MACE-MPA-0 (machine-learned potential) predicts that SrGaBO4 in Pnma has a formation energy of -2.60 eV per atom.
PBEsol+SOC predicts that Cr2NiZn in P4/mmm has a density of states within about 0.4 eV of the Fermi level of 0.770 states/eV per atom, a largest spin moment on one atom of 1.862 μB and a largest orbital moment on one atom, in size of 0.009 μB.
SevenNet-l3i5 (machine-learned potential) gives MnP-type VS a volume of 13.6 Å³ per atom. Experiment gives it a volume of 14.11 Å³/atom (diffraction).
MACE-MPA-0 (machine-learned potential) gives Rb2NaTa3O9 (rubidium sodium tantalum oxide) in P-3m1 (on the lattice of K2NaTa3O9) a bulk modulus of 197 GPa.
HSE06 hybrid DFT gives NiGeOS in P4/nmm a calculated band gap of 0.00 eV.
optB88-vdW predicts that CS2 in Pbcn (at 1 GPa) has a hole mass (harmonic mean over directions) of 0.905 m_e.
PET-OMat-S (machine-learned potential) predicts that fcc Ir in Fm-3m (+1.5% shear strain between [110] and [001]) has an energy relative to the unstrained cell of 2.542 meV/atom and a shear stress of 3.761 GPa.
DFT-LDA gives ScGaAlN3 in P3m1 (+1.8% shear strain between [0001] and [11-20]) an energy relative to the unstrained cell of 1.228 meV/atom and a shear stress of 2.314 GPa.
HSE06 hybrid DFT predicts that Ti8Ir3Cu5 intermetallic in P4mm (on the lattice of Ti8Co3Cu5) has a calculated band gap of 0.00 eV.
DFT-LDA predicts that CaMnCl6 (calcium manganese chloride) in R-3 has a volume of 21.4 Å³ per atom.
HSE06 hybrid DFT predicts that K2PdF3Cl in Amm2 (remark: doubtful: two programs disagree under PBEsol) has a refractive index at 193 nm of 2.045.
r2SCAN meta-GGA gives YMoN3 (yttrium molybdenum nitride) in Ama2 (remark: doubtful: two programs disagree under PBEsol) a reflectance at 589 nm of 30.61 % and an extinction coefficient at 589 nm of 0.259.
r2SCAN meta-GGA gives ordered Si0.5Ge0.5C in P3m1 (at 2 GPa) a hole mass (harmonic mean over directions) of 0.553 m_e.
PET-OMAD-S (machine-learned potential) gives SiGe in I-4 a shear modulus (Hill average) of 45.43 GPa, a Young's modulus (Hill average) of 113.7 GPa, an elastic constant C11 of 128.1 GPa, an elastic constant C12 of 45.89 GPa, an elastic constant C13 of 54.51 GPa and an elastic constant C33 of 120.1 GPa.
r2SCAN meta-GGA gives NiTa2O6 in P42/mnm a net magnetic moment of 0.22 μB per atom.
HSE06+D3 gives Hg3SiS2F6 in P-3m1 a volume of 18.1 Å³ per atom.